First-principles data

compound & symmetry & method & average volume per atom [Å³/atom] & experiment \\
\hline
tetragonal Ca$_5$Pd$_4$Au & P4/mmm, no. 123 & r2SCAN & 21.9 & - \\
tetragonal ordered UMo$_{0.5}$W$_{0.5}$N$_4$ & I4/mmm, no. 139 & r²SCAN+SOC & 10.9 & - \\
trigonal AgAlSe$_2$ & P3m1, no. 156 & HSE06 & 21.4 & AgAlSe2 (I-42d): volume 23.83 Å³/atom (diffraction) \\
TaV3Fe4P4 & Pm & r2SCAN & 11.5 & - \\
orthorhombic V$_3$CrMn & Cmcm, no. 63 & r2SCAN & 12.1 & - \\
NbCoGe & Pnma & r2SCAN & 13.9 & - \\
Re$_2$SSe$_2$Te & #2 & HSE06+D3 & 21.3 & - \\
arsenopyrite-type CoSb$_2$ & - & PBEsol & 19.6 & - \\
Mg2HfTiP4 & P-1 & PBEsol & 17.5 & - \\
tetragonal Tl$_2$VCl$_5$F & I4mm, no. 107 & r2SCAN & 25.2 & - \\
Ba2InGa3O8 & R-3m & MACE-MPA-0 (machine-learned potential) & 14.8 & - \\
trigonal Rh$_2$In$_3$ & P$\bar{3}$m1, no. 164 & PBEsol & 18.9 & - \\